| Compound | Space group | Case | Method | Remark | Result | experimental value |
|---|---|---|---|---|---|---|
| nickel disilicide(110) | Fm-3m | 5.8 Å film | DFT (LDA) | - | density of states within about 0.2 eV of the Fermi level 0.456 states/eV per atom | - |
| MoGeSi(100) | I4mm | 11.5 Å film | DFT-r2SCAN | - | density of states within about 0.2 eV of the Fermi level 0.546 states/eV per atom | - |
| La2NiS4 | I4/mmm | - | DFT-r2SCAN | - | density of states within about 0.2 eV of the Fermi level 0.595 states/eV per atom; spin polarisation near the Fermi level -48.03 %; largest spin moment on one atom 0.886 μB | - |
| chromium dioxide | - | film, in (100) orientation,, about 9 Å thick, with S for the outermost O | DFT-PBEsol | - | density of states within about 0.2 eV of the Fermi level 0.361 states/eV per atom; spin polarisation near the Fermi level 95.70 %; largest spin moment on one atom 1.878 μB | - |
| thorium dodecaboride(001) | Fm-3m | 3.8 Å film | r²SCAN+SOC | doubtful | density of states within about 0.2 eV of the Fermi level 0.135 states/eV per atom | - |
| CdI2-type iron(II) iodide | - | - | DFT-r2SCAN | - | density of states within about 0.2 eV of the Fermi level 0.980 states/eV per atom; mean Fermi velocity 1.313 10⁵ m/s; spin polarisation near the Fermi level -100 %; largest spin moment on one atom 3.568 μB | ordered moment = 3.7 μB (for Fe) |
| CrB-type calcium monosilicide(001) | - | 9.7 Å film | optB88-vdW | doubtful | density of states within about 0.2 eV of the Fermi level 0.262 states/eV per atom | - |
| TiPtSi2 | Pmn21 | (100) surface, 6.1 Å film | optB88-vdW | - | density of states within about 0.2 eV of the Fermi level 0.635 states/eV per atom | - |
| nickel monoaluminide | - | film, in (110) orientation,, about 12 Å thick | vdW-DF | - | density of states within about 0.2 eV of the Fermi level 0.468 states/eV per atom | - |
| TiNbN2 | P3m1 | (11-20) surface, 8.0 Å film | DFT-PBE | - | density of states within about 0.2 eV of the Fermi level 0.598 states/eV per atom | - |
| TaVN2(100) | Imm2 | 8.5 Å film | DFT-PBE | - | density of states within about 0.2 eV of the Fermi level 0.681 states/eV per atom | - |
| Au | Fm-3m | (311) surface, 12.5 Å film | DFT (LDA) | - | density of states within about 0.2 eV of the Fermi level 0.310 states/eV per atom | - |
| AgCuAl(010) | Imm2 | 4.8 Å film | DFT-PBEsol | - | density of states within about 0.2 eV of the Fermi level 0.401 states/eV per atom | - |
| Ru3Ga | P63/mmc | (0001) surface, 4.4 Å film | DFT-PBE | - | density of states within about 0.2 eV of the Fermi level 1.236 states/eV per atom; largest spin moment on one atom 0.000 μB | - |
| CoAl2 | I4/mmm | - | DFT-PBEsol | - | density of states within about 0.2 eV of the Fermi level 0.467 states/eV per atom; mean Fermi velocity 3.341 10⁵ m/s; shear modulus (Hill average) 71.75 GPa; Young's modulus (Hill average) 186.0 GPa; elastic constant C11 187.8 GPa; elastic constant C12 156.0 GPa | - |
| L10 NiPt | P4/mmm | (110) surface, 11.4 Å film | vdW-DF-C09 | - | density of states within about 0.2 eV of the Fermi level 1.567 states/eV per atom; spin polarisation near the Fermi level -51.32 %; largest spin moment on one atom 0.747 μB | - |
| fcc Ir | Fm-3m | - | DFT-PBE | - | density of states within about 0.2 eV of the Fermi level 0.975 states/eV per atom; mean Fermi velocity 7.502 10⁵ m/s | - |
| TiWSi4(010) | Amm2 | 6.7 Å film | DFT-r2SCAN | - | density of states within about 0.2 eV of the Fermi level 0.540 states/eV per atom | - |
| TiGeSi | F222 | (110) surface, 6.3 Å film | DFT-PBEsol | - | density of states within about 0.2 eV of the Fermi level 0.510 states/eV per atom | - |
| CrNbC2 | - | (11-20) film, about 7 Å thick (on the ordered crystal's own axes), with Zr for the outermost Cr | DFT-PBE | doubtful | density of states within about 0.2 eV of the Fermi level 0.566 states/eV per atom | - |
| FeNiS4 | P2/m | - | DFT (LDA) | - | density of states within about 0.2 eV of the Fermi level 0.558 states/eV per atom; shear modulus (Hill average) 85.17 GPa; Young's modulus (Hill average) 216.8 GPa; Poisson's ratio (Hill average) 0.273; longitudinal speed of sound in a polycrystal 7.388 km/s; transverse speed of sound in a polycrystal 4.130 km/s | - |
| NbMo2 | - | film, in (10-10) orientation,, about 12 Å thick ({211} on the underlying cubic axes), with W for the outermost Mo | DFT (LDA) | - | density of states within about 0.2 eV of the Fermi level 0.722 states/eV per atom | - |
| B1 niobium carbide | - | - | DFT-PBE | - | density of states within about 0.2 eV of the Fermi level 0.362 states/eV per atom; mean Fermi velocity 8.097 10⁵ m/s | - |
| rutile vanadium dioxide(001) | - | 5.6 Å film | vdW-DF-cx | - | density of states within about 0.2 eV of the Fermi level 0.472 states/eV per atom; spin polarisation near the Fermi level 95.91 %; largest spin moment on one atom 1.077 μB | - |
| Cr2In(110) | I4/mmm | 6.4 Å film | DFT-r2SCAN | - | density of states within about 0.2 eV of the Fermi level 0.916 states/eV per atom | - |
| In2AuSb3 | Imm2 | - | DFT-PBEsol | - | density of states within about 0.2 eV of the Fermi level 0.440 states/eV per atom | - |
| aluminum | - | film, in (0001) orientation,, about 12 Å thick, with Ge for the outermost Al | revPBE | doubtful | density of states within about 0.2 eV of the Fermi level 0.402 states/eV per atom | - |
| Zr2PtNi(010) | P21/m | 6.3 Å film | DFT-PBE | - | density of states within about 0.2 eV of the Fermi level 1.030 states/eV per atom | - |
| ordered PtS0.5Te0.5 | R3m | 2D sheet, 4 layers | DFT-PBE | - | density of states within about 0.2 eV of the Fermi level 0.522 states/eV per atom | - |
| Ca2N | R-3m | (11-20) surface, 5.3 Å film | DFT-r2SCAN | - | density of states within about 0.2 eV of the Fermi level 0.569 states/eV per atom | - |
| B2 rhodium aluminide(110) | Pm-3m | 12.7 Å film | DFT-r2SCAN | - | density of states within about 0.2 eV of the Fermi level 0.298 states/eV per atom | - |
| ordered Zr0.5Ti0.5Br | P3m1 | 2D sheet, 3 layers | DFT (LDA) | - | density of states within about 0.2 eV of the Fermi level 0.607 states/eV per atom | - |